DFT results

## Hg3CdSe2Te2 (R3m)
LDA results
volume: 31 Å³/atom

## Pd1 Ti1 Zn2 (Pmmn)
MACE-MPA-0 (machine-learned potential) results
volume: 15 Å³/atom

## Al1 N7 Sc6 (I4/mmm)
N12 results
volume: 11 Å³/atom

## ScInN2 (I41/amd), at 5 GPa
r²SCAN results
volume: 12 Å³/atom

## Ac1 Cu1 F6 (C2/m), at 7.5 GPa
r²SCAN results
volume: 12 Å³/atom

## 3R-MoS2 (R3m), +2% uniaxial strain along [1-100]
rVV10 results
volume: 19 Å³/atom
experiment: unstrained MoS2 (R3m): volume = 17.73 Å³/atom (diffraction)

## C2 Ga2 Ti3 V1 (P3m1)
PBEsol results
volume: 13 Å³/atom

## Nb5 Ru1 (P4/mmm)
PBEsol results
volume: 17 Å³/atom

## C1 Si1 (Imm2), at 4 GPa
PBEsol results
volume: 11 Å³/atom
experiment: C1 Si1 (R3m) at ambient pressure: volume = 10.34 Å³/atom (diffraction)

## MgLu2SiO6 (R-3)
PET-OMat-S (machine-learned potential) results
volume: 10 Å³/atom

## Be1 Cd1 O4 Zn2 (I-42m)
r²SCAN results
volume: 11 Å³/atom

## Ga1 N2 Sc1 (R-3m)
WC results
volume: 10 Å³/atom

## full-Heusler YPd2Sn
PET-MAD-S 1.6 (machine-learned potential) results
volume: 19 Å³/atom
experiment: volume = 18.96 Å³/atom (diffraction)

## monoclinic ZrO2
WC results
volume: 12 Å³/atom
experiment: volume = 11.88 Å³/atom (diffraction)

## N1 Ta1 Zr3 (Pm-3m)
PBEsol results
volume: 18 Å³/atom

## Au2 Sc1 Ti1 (Pmma)
SevenNet-l3i5 (machine-learned potential) results
volume: 19 Å³/atom